Simulation summary

We ran DFT (PBEsol) on Mn2NdSi2 (No. 139) (+1% strain applied along the [001] axis) and found that its mean atomic volume is 15.7 Å3/atom. When unstrained Mn2NdSi2 (I4/mmm) is measured, the volume is 16.73 Å³/atom (diffraction). We ran DFT-LDA on ordered InAs0.75P0.25 (No. 215) and found that its mean atomic volume is 26.5 Å3/atom. We ran r2SCAN meta-GGA on α-WB (I41/amd) and found that its mean atomic volume is 10.4 Å3/atom. When it is measured, the volume is 10.27 Å³/atom (diffraction). We ran r2SCAN meta-GGA on ordered Na1.5Li0.5ZnS2 (No. 44) (+2.4% strain applied along the [100] axis) and found that its mean atomic volume is 19.9 Å3/atom.